Simulation summary

| Crystal | Symmetry | Case | Method | Remark | Average volume per atom [Å^3/atom] | lab value |
|---|---|---|---|---|---|---|
| LaTe2 | C2/m | +0.75% uniaxial strain along [100] | r2SCAN | - | 37.4 | unstrained LaTe2 (P4/nmm): volume = 31.74 Å³/atom (diffraction) |
| La2AgIn3 | P3m1 | at 6 GPa | PET-MAD-S 1.6 (machine-learned potential) | - | 24.6 | - |
| Ir<sub>2</sub>LaP<sub>2</sub> | No. 139 | at a pressure of 6 GPa | CHGNet 0.3.0 (machine-learned potential) | doubtful: it relaxed to a cell whose proportions differ from the given one's by over 8% | 16.6 | - |
| Al<sub>2</sub>Ga<sub>2</sub>P<sub>3</sub>Sb | No. 5 | at a pressure of 3 GPa | HSE06 | - | 21.6 | - |
| LaNiGa | P4/nmm | - | optB88-vdW | - | 20.1 | LaNiGa (P21/c): volume = 20.64 Å³/atom (diffraction) |
| silica (SiO<sub>2</sub>) | No. 122 | - | non-SCC DFTB (tight binding) | - | 14.1 | SiO2 (P3221): volume = 13.03 Å³/atom (diffraction) |
| Al<sub>2</sub>CuNiPt<sub>2</sub>Ti<sub>2</sub> | No. 115 | at a pressure of 10 GPa | PET-OMat-S (machine-learned potential) | - | 13.6 | - |
| tin selenide (SnSe) | No. 42 | at a pressure of 3 GPa | LDA | - | 24.8 | SnSe (Fm-3m) at ambient pressure: volume = 27.27 Å³/atom (diffraction) |
| barium aluminum tantalate (Ba<sub>2</sub>AlTaO<sub>6</sub>) | No. 225 | at a pressure of 8 GPa | LDA | - | 11.7 | - |
| NbW<sub>2</sub>Ta<sub>2</sub> | No. 107 | - | r2SCAN | - | 17.0 | - |
| TiO2 | Fd-3m | - | r²SCAN-L | - | 24.4 | TiO2 (P42/mnm): volume = 10.40 Å³/atom (diffraction) |
| Cu<sub>4</sub>RuTi<sub>3</sub> | No. 123 | - | MACE-MPA-0 (machine-learned potential) | - | 13.8 | - |
| V<sub>3</sub>SnC<sub>2</sub>Ge<sub>2</sub> | No. 25 | - | SOGGA | - | 16.6 | - |
| rock-salt CaO | Fm-3m | +0.8% uniaxial strain along [110] | PET-OMat-S (machine-learned potential) | - | 14.2 | unstrained CaO (Fm-3m): volume = 13.92 Å³/atom (298 K, diffraction) |
| SnHgAg<sub>2</sub>Se<sub>4</sub> | No. 121 | - | r2SCAN | - | 28.2 | SnHgAg2Se4 (Pmn21): volume = 27.13 Å³/atom (diffraction) |
| CuIrAg | No. 129 | - | PET-OMat-S (machine-learned potential) | - | 14.6 | - |